DFT results

With HSE06 hybrid DFT, we obtain for ScAlN2 in I41/amd (+1.5% biaxial strain in the (001) plane) a calculated band gap E_g of 2.14 eV.
With DD-RSH-CAM, we obtain for AlSiCN in P3m1, no. 156 a calculated band gap E_g of 4.92 eV.
With B3LYP, we obtain for SiC in Imm2, no. 44 a calculated band gap E_g of 1.79 eV. Measurements on SiC (4H, P63mc) find a band gap of 3.3 eV (approximate).
With DSH, we obtain for hexagonal La2O3 a calculated band gap E_g of 6.47 eV. Experimentally, it has a band gap of 6.0 eV (indirect, approximate).
With HSE06 hybrid DFT, we obtain for AgCNS in Pnnm, no. 58 a calculated band gap E_g of 3.47 eV. In experiments on AgCNS (C2/c), the band gap is 3.4 eV (powder, nanostructure, diffuse reflectance).
With PBE0, we obtain for LaY3Pd4O10 in Pm, no. 6 (-1.2% biaxial strain parallel to (001)) a calculated band gap E_g of 3.79 eV.
Calculations on SnHfO3 in P2_1/m, no. 11 with DFT (PBEsol) yield a calculated band gap E_g of 1.65 eV.
With vdW-DF3-opt1, we obtain for Cu7Ge in Fm-3m, no. 225 a calculated band gap E_g of 0.00 eV.
Calculations on RuB in Immm, no. 71 with r2SCAN+rVV10 yield a calculated band gap E_g of 0.00 eV.
Calculations on Cu2CdSnS2Te2 in Fmm2 (at 1 GPa) with HSE06 hybrid DFT yield a calculated band gap E_g of 0.59 eV.
Calculations on Sn4N4At3Br in Fmm2 with vdW-DF2 yield a calculated band gap E_g of 0.00 eV.
Calculations on ordered Ta0.5Nb0.5OBr2I in Cm, no. 8 (+1.6% uniaxial deformation along [001]) with vdW-DF-cx yield a calculated band gap E_g of 0.86 eV.
Calculations on rhombohedral BiFeO3 (-1.5% uniaxial deformation along [0001]) with HSE06 hybrid DFT yield a calculated band gap E_g of 3.45 eV.
Calculations on ordered Ba0.5Sr0.5 in Pm-3m, no. 221 with HSE06 hybrid DFT yield a calculated band gap E_g of 0.00 eV.
Calculations on CdSiF6 in R-3 (+2% biaxial strain in the (10-10) plane) with HSE06 hybrid DFT yield a calculated band gap E_g of 7.40 eV.
With HSE03+SOC, we obtain for HfNb5C3N3 in P3m1, no. 156 a calculated band gap E_g of 0.00 eV.
Calculations on ordered Al0.25Ga0.75SeF in P3m1, no. 156 with DD-RSH-CAM yield a calculated band gap E_g of 4.45 eV.
Calculations on CrB-type YGe (-0.8% biaxial strain parallel to (001)) with HSEsol yield a calculated band gap E_g of 0.00 eV. In the lab, unstrained YGe (Cmcm) shows a band gap of 0 eV (metallic, no gap).
Calculations on InAl4N5 in Imm2 with M05-2X yield a calculated band gap E_g of 6.61 eV. In the lab, Al0.8In0.2N (alloy, P63mc) shows a band gap of 4.24 eV (film, along c, 300 K, spectroscopic ellipsometry).
With HSE03, we obtain for Sc2ZrN in Immm, no. 71 a calculated band gap E_g of 0.00 eV.
With PBE0, we obtain for zincblende CdSe (+1.5% uniaxial deformation along [110]) a calculated band gap E_g of 2.09 eV. Measurements on unstrained CdSe (sphalerite, F-43m) find a band gap of 1.7 eV (300 K, direct).
With r2SCAN meta-GGA, we obtain for Mn5Ru in Cmmm, no. 65 (remark: doubtful: it relaxed to a cell whose proportions differ from the given one's by over 8%) a calculated band gap E_g of 0.00 eV.
Calculations on CaMoO4 in P4/nbm, no. 125 with HSE06 hybrid DFT yield a calculated band gap E_g of 4.36 eV. When CaMoO4 (I41/a) is measured, the band gap is 3.87 eV (powder, optical band gap).
Calculations on Ba2ZnWO6 in Fm-3m (+3.6% biaxial strain in the (110) plane) with DFT (PBEsol) yield a calculated band gap E_g of 2.85 eV.
With DFT (PBEsol), we obtain for Ba2SrTe3 in P-3m1, no. 164 a calculated band gap E_g of 1.45 eV.
With GFN1-xTB (tight binding), we obtain for Si7Ge in I-42m a calculated band gap E_g of 0.30 eV.
Calculations on CaSb2TiO6 in R3 with HSE06 hybrid DFT yield a calculated band gap E_g of 3.98 eV.
Calculations on Ba4Tl3InBi4 in Cm, no. 8 with DFT (PBEsol) yield a calculated band gap E_g of 0.63 eV.
Calculations on GeC in R-3m, no. 166 (+3% biaxial strain parallel to (10-10), zero out-of-plane strain) with HSE06 hybrid DFT yield a calculated band gap E_g of 1.05 eV.
With HSE03, we obtain for Hf2ZrS4Te2 in P3m1 (at 2 GPa) a calculated band gap E_g of 0.00 eV.
With M06-SX, we obtain for WO3 in P2_1/c, no. 14 (sheared by +2.4% between the [001] and [010] axes) a calculated band gap E_g of 3.74 eV. In the lab, unstrained WO3 (monoclinic, P21/c) shows a band gap of 2.8 eV.
With TPSS, we obtain for TiCrSi4C6 in Pmm2, no. 25 a calculated band gap E_g of 0.00 eV.